the Hubbard-I limit (on PBEsol, with multiplets scaled to measurement) predicts that cubic SmS [#225] has a position of the empty 4f level relative to E_F of 0.33 eV and a valency of the lanthanide ion within Hubbard-I of 3.
the Hubbard-I limit (on PBEsol, with multiplets scaled to measurement) gives Sm3S4 [I-43d] a position of the empty 4f level relative to E_F of 2.39 eV and a valency of the lanthanide ion within Hubbard-I of 2.7.